| compound | space group | case | functional | remark | result | measured |
|---|---|---|---|---|---|---|
| Ge$_3$Mo$_5$ | P6$_3$/mcm | - | r2SCAN-L | - | cell length a 7.434 Å; unit-cell edge length c 5.130 Å | - |
| CsLu$_7$Se$_{11}$ | Cmce | - | LDA | - | volume 26.5 Å3/atom | volume = 28.19 Å³/atom (293 K, diffraction) |
| CrB-type BNi | - | - | optB86b-vdW | - | cell length a 2.938 Å; unit-cell parameter b 7.340 Å; unit-cell edge length c 2.976 Å | a = 2.93 Å (oC8, on the paper's own axes) |
| Heusler Fe$_2$MnSi | - | - | optB86b-vdW | - | cell length a 5.557 Å | a = 5.669 Å (X-ray diffraction) |
| Dy$_4$GaS$_9$Sb | Aea2 | - | r2SCAN0 | - | formation energy -1.89 eV/atom | - |
| Cl$_5$Pb$_2$Rb | P2$_1$/c | - | AM05 | - | volume 29.1 Å3/atom | - |
| AgCd$_2$GaS$_4$ | Pmn2$_1$ | - | BLYP | - | calculated electronic band gap 0.82 eV | band gap = 2.15 eV (300 K) |
| SiTh | Pnma | - | PBE0 | - | volume 24.2 Å3/atom | volume = 24.08 Å³/atom (diffraction) |
| Tm2ZnS4 | Pnma | - | OFR2 | - | volume 22.6 Å3/atom | volume = 23.21 Å³/atom (diffraction) |
| AlC$_2$Ti$_3$ MAX phase | - | - | rev-vdW-DF2 | - | C33 300 GPa; C44 122 GPa; C66 142 GPa | - |
| BiISe | Pnma | after r2SCAN+rVV10 structural relaxation | HSE06 with spin-orbit coupling | - | calculated electronic band gap 1.39 eV | optical gap = 1.32 eV (light polarised E perpendicular to c) |
| ilmenite NiO$_3$Ti | - | - | HSE06 | in its own antiferromagnetic order | total magnetic moment per atom 0.00 μB per atom | saturation moment per atom = 0.446 μB (in a saturating field, 1.5 K, pulsed-field magnetisation) |
| NaS$_2$Yb | R$\bar{3}$m | r2SCAN-optimized structure | HSE06 | - | calculated electronic band gap 2.22 eV | optical gap = 2.7 eV (roughly, at an unstated temperature, by optical absorption) |
| Cd$_3$Cs$_2$Te$_4$ | Ibam | - | BEEF-vdW | - | cell length a 6.952 Å; unit-cell parameter b 13.527 Å; unit-cell edge length c 15.979 Å | a = 6.667, b = 13.01, c = 15.39 Å (diffraction, on the paper's own axes) |
| rock-salt CaO | Fm-3m | - | PBE | - | static relative permittivity 16.8 | static permittivity = 12.01 (273 K, at 1 kHz and 10 kHz, capacitance) |
| half-Heusler CoSbZr | - | - | revPBE | - | G$_{iso}$ 75.9 GPa; E$_{iso}$ 191 GPa; polycrystalline Poisson's ratio ν 0.255; C11 256 GPa; C12 66.6 GPa; C13 66.6 GPa | Young's modulus = 201 GPa |
| CdI2-type I$_2$Mn | - | geometry from r2SCAN+U with rVV10 dispersion | HLE17 | - | calculated smallest direct gap 2.58 eV | I2Mn (P-3m1): band gap = 4.4 eV (film, 1 layer, scanning tunnelling microscopy and spectroscopy) |
| wurtzite GaN | P63mc | - | PBE+D3 | of the electrons alone, at long wavelengths | refractive index 2.43; Δn 0.0378 | refractive index = 2.35 (wurtzite, at 1000 nm) |
| orthorhombic BeSiN2 | Pna21 | - | r2SCAN+D3 | - | C33 553 GPa; C44 170 GPa; C66 198 GPa | - |
| Cs$_2$I$_6$Te | Fm$\bar{3}$m | - | SCAN | - | formation energy -0.94 eV/atom | - |
| Al$_2$Co$_3$O$_{12}$Si$_3$ | Ia$\bar{3}$d | - | PBE+D3 | D3 may have made this false | G$_{iso}$ 86.4 GPa; E$_{iso}$ 222 GPa; polycrystalline Poisson's ratio ν 0.287; C11 293 GPa; C12 114 GPa; C13 114 GPa | - |
| zincochromite (Cr$_2$O$_4$Zn) | - | - | revPBE+D3 | - | G$_{iso}$ 61.7 GPa; E$_{iso}$ 166 GPa; polycrystalline Poisson's ratio ν 0.347; C11 247 GPa; C12 149 GPa; C13 149 GPa | - |
| cubic CdS | F$\bar{4}$3m | - | HSE06+D3 | - | formation energy -0.74 eV/atom | formation enthalpy = -147.6 kJ/mol (powder, 298 K, oxide melt drop solution calorimetry) |
| marcasite-type RuSb$_2$ | Pnnm | - | r2SCAN | - | calculated electronic band gap 0.15 eV | band gap = 0.3 eV (powder, 300 K, thermal activation of conductivity) |